DFT results

Within LDA, InN2Sc in No. 123 (at 12 GPa) is found to have a volume of 11 Å³/atom. Measurements on SeSr (Fm-3m) find a volume of 30.23 Å³/atom (diffraction). rocksalt SeSr in No. 225 was studied in LDA, where its volume equals 29 Å³/atom. As measured, CTa (Fm-3m) has a volume of 11.04 Å³/atom (diffraction). Within GGA-PBE, B1 CTa is found to have a volume of 11 Å³/atom. C3Hf2Zr in No. 164 was studied in optB88-vdW, where its volume equals 13 Å³/atom.